First-principles data

Ti2MnPd2CoAl2 in P-4m2, #115
functional: HISS
remark: doubtful
volume: 14 Å³ per atom

V2TiSi2C5 in P3m1, #156
functional: PET-OMat-S (machine-learned potential)
volume: 12 Å³ per atom

In3Al3P2As4 in P3m1, -1.5% biaxial strain in the (0001) plane
functional: SevenNet-l3i5 (machine-learned potential)
volume: 25 Å³ per atom

ZrNi2Si2 in I4/mmm, +1% biaxial strain in the (001) plane
functional: HSE06
volume: 14 Å³ per atom
experiment: unstrained ZrNi2Si2 (I4/mmm): volume 13.61 Å³/atom (diffraction)

InGa2Al3N6 in Amm2
functional: PET-OMat-S (machine-learned potential)
volume: 11 Å³ per atom

CSe2 in P42/mnm, at 2 GPa
functional: r2SCAN+D3(BJ)
volume: 25 Å³ per atom

CdZn2HgS4 in I-4, #82
functional: Stillinger-Weber (force field)
volume: 22 Å³ per atom

Pb3CdSe4 in I4/mmm, #139, I4mm ordering
functional: r2SCAN
volume: 28 Å³ per atom

ZrCrSb in Pnma, #62
functional: r2SCAN+rVV10
volume: 20 Å³ per atom

MgAuSb in F-43m, #216, under biaxial strain of +2% in the (001) plane
functional: TM
volume: 22 Å³ per atom

Ba2CuNi3P8 in P-4m2, -1.2% uniaxial strain along [110]
functional: PBEsol
volume: 17 Å³ per atom

CrCo7 in P-6m2
functional: PBEsol
remark: doubtful
volume: 10 Å³ per atom

Ta11Cr in Cmmm, at 8 GPa
functional: PBEsol
volume: 17 Å³ per atom

AlPSSe3 in P1, #1
functional: MACE-MPA-0+D3(BJ) (machine-learned potential)
volume: 25 Å³ per atom

C2H6N10O2 in P-1, #2, at p = 6 GPa
functional: vdW-DF3-opt2
volume: 7 Å³ per atom
experiment: C2H6N10O2 (P-1) at ambient pressure: volume 8.77 Å³/atom (298 K, diffraction)

UAuCu4 in F-43m, #216, uniaxial strain ε = +1.6% along [001]
functional: MACE-MPA-0 (machine-learned potential)
remark: not the ground state
volume: 15 Å³ per atom

Ti3Nb3Pb2 in R32, #155
functional: revTPSS
remark: doubtful
volume: 18 Å³ per atom

Ag8Ga in I4/mmm, #139
functional: GFN1-xTB (tight binding)
volume: 19 Å³ per atom

InS in P63/mmc, #194
functional: SevenNet-l3i5+D3(BJ) (machine-learned potential)
volume: 26 Å³ per atom
experiment: InS (Pnnm): volume 23.29 Å³/atom (diffraction)

Sc4BiSe3 in Pmmm, #47, uniaxial strain ε = -1.2% along [010]
functional: r2SCAN
volume: 22 Å³ per atom

TiMnAu6 in P4/mmm, #123
functional: MACE-MPA-0 (machine-learned potential)
volume: 18 Å³ per atom

CuAgCdGeSe2Te2 in P1, #1, uniaxial strain ε = +2% along [010]
functional: PET-MAD-S 1.6 (machine-learned potential)
volume: 28 Å³ per atom

Na2InAlS4 in I-4, #82
functional: HSE06
volume: 25 Å³ per atom

Cd3Ga3Si2SbO14 in P321, #150
functional: SevenNet-0 (machine-learned potential)
volume: 13 Å³ per atom

Ga4NbSe8 in C2/m
functional: r2SCAN
volume: 25 Å³ per atom

AgSbS16F6 in C2/c, #15
functional: HSE06+D3(BJ)
volume: 21 Å³ per atom
experiment: volume 21.92 Å³/atom (diffraction)

cubic perovskite BaTiO3
functional: r2SCAN
volume: 13 Å³ per atom
experiment: volume 13.61 Å³/atom (diffraction)

V3Se4 in P-1
functional: MACE-MPA-0 (machine-learned potential)
volume: 18 Å³ per atom
experiment: V3Se4 (C2/m): volume 18.24 Å³/atom (diffraction)

Zr3NiO in Cmcm, #63
functional: PBEsol
volume: 16 Å³ per atom

Ti5W4Al in P4/mmm
functional: EAM (force field)
volume: 17 Å³ per atom

Ga4Si2TeSe in I-4, #82, at p = 2 GPa
functional: PET-MAD-S 1.6 (machine-learned potential)
volume: 24 Å³ per atom

BaNdMn2O6 in P4/mmm, #123
functional: MACE-MPA-0 (machine-learned potential)
volume: 12 Å³ per atom